Calculated properties

r2SCAN+U gives Ba2Fe4Cr2O11 in R32, No. 155 a highest magnetic moment on any atom of 3.72 μ_B, a J_s of 0.00 T and an energy advantage of parallel spin alignment over the best alternative arrangement of -252 meV per magnetic atom.
r2SCAN+D4 predicts that tetradymite-type Sb2Te2Se in R-3m, No. 166 has a calculated E_g of 0.2 eV. In experiments on it, the band gap is 0.34 eV (296 K, optical transmission).
r2SCAN meta-GGA predicts that β-magnesium silver antimonide has a calculated density of 6.34 g/cc, a cohesive energy of the solid of 2.62 eV atom⁻¹ and a DOS at the Fermi level of 0.10 per eV per atom.
r2SCAN+rVV10 predicts that Ac2NCl3 in Ibam, No. 72 has an incompressibility of 41 GPa.
DFT (PBE) gives Sr2AuN in Cmcm, No. 63 a calculated density of 6.68 g/cc, a formation energy ΔE_cp relative to the most competing phases of 16 meV per atom, a cohesive energy of the solid of 3.52 eV atom⁻¹ and a DOS at the Fermi level of 0.09 per eV per atom.
r2SCAN meta-GGA gives Ba6MgIrZn in Immm, No. 71 (treated as non-magnetic) a calculated density of 4.78 g/cc, a cohesive energy of the solid of 2.59 eV atom⁻¹ and a DOS at the Fermi level of 1.23 per eV per atom.
r2SCAN meta-GGA gives SrZrSe3 in Pnma a magnetization M of 0.0 μB/atom.
DFT (PBE) gives EuF2 in Fm-3m a formation energy of -3.8 eV atom⁻¹. Experiment gives EuF2 (Fm-3m) a formation enthalpy of -1188 kJ/mol.